- Li2O (space group Fm-3m), +3.6% biaxial strain in the (001) plane: PBEsol V/N 8.5 Å3/atom [experiment: unstrained Li2O (Fm-3m): volume 8.19 Å³/atom (diffraction)]
- monoclinic LuScSi<sub>2</sub>O<sub>7</sub> (space group C2), 2 GPa: HSE06 (remark: doubtful: the k-points may have missed a band edge, or a crossing of bands) calculated band gap E<sub>g</sub> 6.74 eV
- tetragonal titanium dioxide (space group P4<sub>2</sub>/nmc), 2 GPa: PET-MAD-S 1.6 (machine-learned potential) V/N 9.8 Å3/atom [experiment: TiO2 (P42/mnm) at ambient pressure: volume 10.41 Å³/atom (diffraction)]
- trigonal MgZnO<sub>2</sub> (space group P3m1), ordered, space group P3m1, 38% unlike pairs: PBE (remark: doubtful: it includes the strain energy of another functional's geometry) configurational energy relative to the ordered P3m1 structure containing 25% unlike pairs -2.576 meV/atom
- spinel Sn3N4 (space group Fd-3m): r2SCAN (remark: doubtful) ΔE relative to P63/m -130.6 meV/atom
- tetragonal Fe<sub>4</sub>Ni (space group I4/mmm): LDA magnetization M 2.14 μB per atom [experiment: Fe0.8Ni0.2 (alloy): saturation moment per atom 2.22 μB]
- fcc copper: WC DOS near E<sub>F</sub> (about ±0.2 eV) 0.309 states/eV per atom, average Fermi velocity 10.73 10⁵ m/s
- tetragonal Mn<sub>2</sub>Fe<sub>2</sub>PtNi<sub>5</sub> (space group P4mm): r2SCAN+rVV10 E<sub>form</sub> -0.14 eV atom⁻¹
- orthorhombic BaFe<sub>2</sub>S<sub>3</sub> (space group Cmcm), shear strain of +3% between the [100] and [001] directions: PBEsol DOS near E<sub>F</sub> (about ±0.4 eV) 0.607 states/eV per atom, total energy per atom referenced to zero strain 2.384 meV/atom, shear stress 1.343 GPa
- hexagonal-diamond germanium (space group P6<sub>3</sub>/mmc), (0001) biaxial strain, ε = +1.2%: GFN1-xTB (tight binding) V/N 24.8 Å3/atom [experiment: unstrained Ge (Fd-3m): volume 22.63 Å³/atom (298 K, diffraction)]
- trigonal BaZn<sub>2</sub>CTe (space group P3m1), lattice parameters set to BaCd<sub>2</sub>CTe values: PBE stiffness matrix element C11 -55.74 GPa, stiffness matrix element C12 102.3 GPa, stiffness matrix element C13 8.07 GPa, stiffness matrix element C33 50.94 GPa, stiffness matrix element C44 11.53 GPa
- cubic BaSrHfSnO<sub>6</sub> (space group F-43m), +1.5% strain applied along the [110] axis: HSE06@PBE calculated smallest direct gap 5.814 eV
- tetragonal CaTiB<sub>4</sub>C<sub>4</sub> (space group P4/m), (001) biaxial strain, ε = -2%: PBEsol V/N 8.7 Å3/atom
- GeSi9C2 (space group Cm), +3% biaxial strain in the (010) plane, other dimensions held: AM05 DOS near E<sub>F</sub> (about ±0.4 eV) 0.124 states/eV per atom
- hexagonal NbW<sub>4</sub>MoC<sub>6</sub> (space group P-6m2), (0001) biaxial strain, ε = -3%: PBEsol lattice parameter along the a axis 2.829 Å, lattice constant c 17.22 Å, volumetric mass density 13.86 g/cm³, average nearest-neighbour interatomic distance 2.160 Å, shortest W–neighbor distance in the first coordination shell 2.138 Å, first-shell W bond distance (max.) 2.183 Å
- CsBrF (space group I4/mmm), -1.5% biaxial strain in the (001) plane: PBEsol relative change in the (001) interplanar spacing 0.681 %
- rhombohedral SnGeC<sub>8</sub> (space group R3m): SevenNet-0 (machine-learned potential) V/N 8.0 Å3/atom
- SiGe2Sb4 (space group P21/m): LDA E<sub>form</sub> 0.34 eV atom⁻¹
- SnGeO4 (space group P-421m): WC directional harmonic mean hole mass ⟨1/m<sub>h</sub>*⟩⁻¹ 1.490 mₑ
- tetragonal YScV<sub>2</sub>Si<sub>4</sub>S<sub>4</sub> (space group I4mm), (001) biaxial strain, ε = +2.4%: PBEsol V/N 16.1 Å3/atom
- BeV2Zn3 (space group P63/mmc): PBE lattice parameter along the a axis 4.872 Å, lattice constant c 7.537 Å
- Mo2STe3 (space group P3m1): rev-vdW-DF2 (remark: doubtful: the gap is so narrow that the bands may be inverted) directional harmonic mean hole mass ⟨1/m<sub>h</sub>*⟩⁻¹ 1.268 mₑ
- molybdenum diselenide, sheet, +2.4% in-plane uniaxial strain perpendicular to the shortest lattice vector, other dimensions fixed: PW91 directional harmonic mean hole mass ⟨1/m<sub>h</sub>*⟩⁻¹ 0.625 mₑ
- Fe3CoPt2 (space group P3m1): PBE (remark: doubtful: it includes the strain energy of another functional's geometry) E<sub>form</sub> 0.10 eV atom⁻¹
- orthorhombic Mo<sub>3</sub>SnS<sub>8</sub> (space group Pmm2): rev-vdW-DF2 lattice parameter along the a axis 3.242 Å, unit cell dimension b 12.12 Å, lattice constant c 5.837 Å, volumetric mass density 4.802 g/cm³, average nearest-neighbour interatomic distance 2.435 Å
- Ta3NbO10 (space group Pm): PBE lattice parameter along the a axis 6.861 Å, unit cell dimension b 3.886 Å, lattice constant c 7.736 Å, volumetric mass density 6.681 g/cm³, average nearest-neighbour interatomic distance 1.943 Å, ∠(a, c) of the conventional cell 106.5 °
- monoclinic InScAlN<sub>3</sub> (space group P2<sub>1</sub>): HSE06 calculated band gap E<sub>g</sub> 3.62 eV
- Ag2CuAl9 (space group P4/mmm), +2.4% biaxial strain in the (001) plane, other dimensions held: PET-OMat-S (machine-learned potential) total energy per atom referenced to zero strain 9.336 meV/atom, average of the two in-plane principal stresses (tension taken as positive) 3.702 GPa
- tetragonal copper gallium sulfide (space group P4/mmm): PBEsol volumetric mass density 5.314 g/cm³, average nearest-neighbour interatomic distance 2.463 Å, lattice parameter along the a axis 3.538 Å, lattice constant c 4.926 Å, mean distance d<sub>avg</sub> of the 6 nearest atoms from the S site 2.489 Å [experiment: CuGaS2 (chalcopyrite, I-42d): density 4.35 g/cm³]
- monoclinic AgHgPS<sub>3</sub> (space group Cc): r2SCAN directional harmonic mean hole mass ⟨1/m<sub>h</sub>*⟩⁻¹ 1.367 mₑ
- LaTiO2Se (space group P4/mmm): PBE volumetric mass density 5.967 g/cm³, average nearest-neighbour interatomic distance 2.295 Å, lattice parameter along the a axis 4.062 Å, lattice constant c 5.022 Å, mean distance d<sub>avg</sub> of the 2 nearest atoms from the Se site 2.511 Å
- GeSb<sub>2</sub>S<sub>4</sub>, sheet: rev-vdW-DF2 (remark: doubtful) E<sub>vac</sub> − E<sub>CBM</sub> 6.11 eV